Simulation summary

compound; symmetry; system; method; atomic volume [Å³/atom]; lab value
TaAs2; P6222; -; PBEsol; 16.4; -
ZnGePAs; Cc; -; HSEsol+SOC; 20.8; -
CaRuCdH6; Cm; -; rev-vdW-DF2; 9.5; -
Mg3Y; I4/mmm; -; r²SCAN; 24.9; -
VWPt6; P-6m2; -; PET-OMat-S (machine-learned potential); 15.3; -
Hg3Zn5S5Se3; P3m1; -2.4% biaxial strain in the (0001) plane; HSE06; 22.6; -
low-cristobalite GaPO4; -; -; GAM; 14.9; volume 13.89 Å³/atom (diffraction)
ScHBrI; P63mc; -; rVV10; 21.9; -
HfZr3Ga4; Cm; -; HSEsol; 18.6; -
Ga4Al2Sb5As; C222; -; HISS; 22.2; -
XeF2; I4/mmm; at 4 GPa; HSE06+D3; 18.3; -
Ti6Si2As; P-62m; -; r²SCAN; 15.7; -
antifluorite Na2S; -; -; MACE-MPA-0 (machine-learned potential); 23.7; volume 23.39 Å³/atom (diffraction)
ZnPbSn2S2Se2; P2/m; -; PBEsol; 23.9; -
ScVO4; Cmcm; -; r2SCAN+rVV10; 12.8; ScVO4 (I41/amd): volume 11.79 Å³/atom (296 K, diffraction)
Ti3C2N; Immm; -; SOGGA11; 10.1; -